Rh4 Y3 Zr1 (P4/mmm), (001) plane strained biaxially by +2%, remaining dimensions unchanged
functional: r2SCAN meta-GGA
average of the two in-plane principal stresses (tension taken as positive): 5.386 GPa

Mg2 Pb3 S3 Se2 (Imm2)
functional: PET-OMAD-S (machine-learned potential)
volume per atom: 23.7 A^3/atom

Sr2CrTaO6 (Fm-3m), spins ferromagnetic
functional: r²SCAN0
largest atomic spin magnetic moment: 2.839 μ_B

ScAl4B3N8 (P3m1)
functional: r²SCAN-L
DOS within ~0.4 eV of E_F: 0.262 states/eV per atom

Ge4 Hf3 Sb4 Sc1 (P1̄)
functional: PET-OMat-S (machine-learned potential)
polycrystalline transverse sound velocity: 2.451 km/s
Debye temperature derived from elastic moduli: 292.7 K

Cu6 Pb1 (R3̄m)
functional: DFT (PBEsol)
volume per atom: 13.6 A^3/atom

UPdAs2 (P4/nmm)
functional: mBEEF
magnetization M: 0.00 Bohr magnetons per atom

Cu8 Fe1 (I4/mmm)
functional: SevenNet-0 (machine-learned potential)
formation energy: 0.09 eV/atom

B6 Ta2 W1 (R3̄m)
functional: DFT (PBEsol)
DOS within ~0.2 eV of E_F: 0.377 states/eV per atom

TiNb2Mo9 (Immm)
functional: DFT (PBEsol)
bulk modulus: 250 GPa

Be2Mg3Se2Te3 (R3m)
functional: HSE06 hybrid DFT
computed E_gap: 2.25 eV

Au2 Fe1 Ge1 Se4 (Pmn2₁)
functional: mBEEF
remark: not the ground state
DOS within ~0.4 eV of E_F: 0.287 states/eV per atom
DOS spin polarization near E_F: -27.54 %
largest atomic spin magnetic moment: 3.229 μ_B

Al5 Co2 Ir1 Ni2 (R3m)
functional: PET-OMat-S (machine-learned potential)
volume per atom: 12.3 A^3/atom

In5 Sc3 (Cmmm)
functional: r²SCAN+SOC
computed E_gap: 0.00 eV

Ba1 O3 Sb1 (C2/m)
functional: HSE06 hybrid DFT
remark: doubtful
m_e*: 0.28 mₑ

Co4 Ga5 Rh1 (P4/mmm)
functional: r2SCAN meta-GGA
remark: doubtful
volume per atom: 12.0 A^3/atom

Cr1 Se1 (P6₃/mmc)
functional: MS0
volume per atom: 19.2 A^3/atom
measured: volume 17.69 Å³/atom (diffraction)

MgLa3Mn (Pm-3m)
functional: r²SCAN-L
DOS within ~0.2 eV of E_F: 1.330 states/eV per atom

Ni2CuIn2 (P3m1)
functional: DFT (PBEsol)
lowest zone-centre optic mode frequency (negative when imaginary): 77.32 cm⁻¹

Bi1 Co2 Mg1 O6 (R3), ε_biax = -1% in the (0001) plane
functional: DFT (PBEsol)
DOS within ~0.2 eV of E_F: 0.399 states/eV per atom
E_strain: 2.252 meV per atom
average of the two in-plane principal stresses (tension taken as positive): -3.475 GPa

Ag4 Ba2 In1 Pb3 (P4̄m2)
functional: PET-OMAD-S (machine-learned potential)
remark: without LO-TO splitting
highest optical phonon frequency at Γ: 139 cm⁻¹

Cd1 Ce1 Cu1 (P6̄2m)
functional: DFT (PBEsol)
length of lattice vector a: 7.081 Å
cell parameter along the c axis: 4.264 Å
D_calc: 8.505 g/cm³
⟨d_NN⟩: 2.821 Å
measured: a = 7.596, c = 4.116 Å

MnSnSb2O8 (Cmmm)
functional: HSE06 hybrid DFT
remark: not the ground state
largest atomic spin magnetic moment: 4.393 μ_B

Hg1 Pb2 Te5 Zn2 (R3m)
functional: MACE-MPA-0 (machine-learned potential)
remark: without LO-TO splitting
highest optical phonon frequency at Γ: 153 cm⁻¹

Be4 Te5 Zn1 (R3̄m)
functional: PET-OMat-S (machine-learned potential)
lowest zone-centre optic mode frequency (negative when imaginary): -94.11 cm⁻¹

ordered HgSe₀.₁₂₅Te₀.₈₇₅ (Pmm2), ε_biax = +1.2% in the (001) plane
functional: r2SCAN meta-GGA
length of lattice vector a: 4.679 Å
b-axis length: 9.364 Å
cell parameter along the c axis: 12.79 Å
D_calc: 7.635 g/cm³
⟨d_NN⟩: 2.813 Å
distance from tellurium to the closest atom in its first coordination shell: 2.835 Å

Ti4CuTe8 (F-43m)
functional: DFT-LDA
DOS within ~0.4 eV of E_F: 0.742 states/eV per atom

Ga1 Lu2 N6 Sc3 (Pm)
functional: PET-OMAD-S (machine-learned potential)
formation energy: -1.58 eV/atom

PdPt2Sb2 (R-3m), +1% uniaxial strain along [11-20]
functional: SevenNet-0 (machine-learned potential)
E_strain: 0.034 meV per atom
uniaxial stress (+ tensile, − compressive): 0.070 GPa

Sc3Mn2IrSnGe2 (Amm2), +4.5% uniaxial strain along [010], other dimensions held
functional: r2SCAN meta-GGA
DOS within ~0.2 eV of E_F: 0.401 states/eV per atom
DOS spin polarization near E_F: 0.80 %
largest atomic spin magnetic moment: 3.678 μ_B

Al2 Co2 Si1 (P3̄m1)
functional: mBEEF
volume per atom: 12.5 A^3/atom

Pt1 Sn1 Te6 Ti1 (Cm), ε_biax = -3.6% in the (010) plane
functional: MGGAC
DOS within ~0.2 eV of E_F: 0.095 states/eV per atom